Q: What does HSE06 hybrid DFT give for β-manganese dioxide (+1.5% biaxial strain parallel to (001))?
A: The calculated direct band gap is 1.644 eV, the max. atomic spin moment ms is 2.538 Bohr magnetons, the elastic strain energy is 6.020 meV per atom and the average in-plane stress (tensile positive) is 6.885 GPa.
As measured, unstrained MnO2 (rutile, P42/mnm) has an ordered moment of 2.34 μB (for Mn, neutron scattering). As measured, unstrained MnO2 (β, P42/mnm) has a band gap of 0.26 eV.

Q: What does r2SCAN+rVV10 give for Hf3RhFe2Al3 [P-62m]?
A: The density of states N(E) averaged over approximately EF ± 0.2 eV is 0.731 states/eV per atom.

Q: What does HSE06 hybrid DFT give for potassium scandium hydride (K2ScH5) [P4/mmm, #123] (using the K2AlH5 cell parameters)?
A: The calculated direct band gap is 3.360 eV, the G_VRH is 15.39 GPa, the polycrystalline Young's modulus (Hill) is 40.16 GPa, the c11 is 54.37 GPa, the c12 is 10.60 GPa and the c13 is 21.66 GPa.

Q: What does HSE06 hybrid DFT give for Nb3V2W3 [Immm]?
A: The calculated VBM–CBM gap is 0.0 eV.

Q: What does PET-OMat-S (machine-learned potential) give for B4N2PBi [Cm, #8]?
A: The bulk modulus is 61 GPa.

Task: estimate the DFT (PBEsol) result for cesium indium chromium chloride (Cs2InCrCl6) [Fm-3m, #225] (remark: not the ground state).
Answer: bulk modulus 23 GPa

Task: estimate the DFT (PBEsol) result for TiO2(B) [C2/m] (+6.75% shear strain between [001] and [010]).
Answer: elastic strain energy 9.878 meV per atom and shear stress τ 3.969 GPa

Q: What does PBE0 give for AuIn3P2Te2 [P-4m2] (remark: doubtful: the run may have ended in a false, metastable or unconverged electronic or spin state)?
A: The calculated VBM–CBM gap is 0.0 eV.

Task: estimate the PBE+U result for potassium vanadium aluminum oxide (K2V2Al2O7) [Cm, #8].
Answer: max. atomic spin moment ms 1.840 Bohr magnetons

Task: estimate the SevenNet-0 (machine-learned potential) result for Ta4Nb5 [P-3m1].
Answer: bulk modulus 185 GPa

Task: estimate the RPA@r2SCAN result for Sb2S2Se [R3m, #160] (remark: doubtful: it includes the strain energy of another functional's geometry).
Answer: ΔHf -0.3 eV per atom

Task: estimate the DFT (PBEsol) result for rubidium manganese iodide (Rb2MnI6) [Fm-3m, #225] (using the K2MnI6 cell parameters).
Answer: density of states N(E) averaged over approximately EF ± 0.2 eV 0.298 states/eV per atom, spin polarization P close to the Fermi level 16.95 % and max. atomic spin moment ms 3.272 Bohr magnetons

Q: What does r2SCAN meta-GGA give for the Rh-Ni-Cu-Al compound RhNi2Cu2Al5 [P4mm, #99] (+0.5% biaxial strain parallel to (001))?
A: The density of states N(E) averaged over approximately EF ± 0.2 eV is 0.340 states/eV per atom and the average in-plane stress (tensile positive) is 0.839 GPa.

Task: estimate the DFT-LDA result for cinnabar (mercury sulfide) (under 0.5 GPa pressure).
Answer: mean atomic volume 20 Å³/atom
Experimentally, HgS (P3221) at ambient pressure has a volume of 23.55 Å³/atom (diffraction).

Task: estimate the WC result for Cs3OsO4 [I4/mmm] (remark: doubtful: it includes the strain energy of another functional's geometry).
Answer: ΔHf -1.4 eV per atom

Q: What does LAK give for cobalt platinum nickel silicide (CoPt2Ni3Si6) [P4mm, #99]?
A: The density of states N(E) averaged over approximately EF ± 0.4 eV is 0.230 states/eV per atom.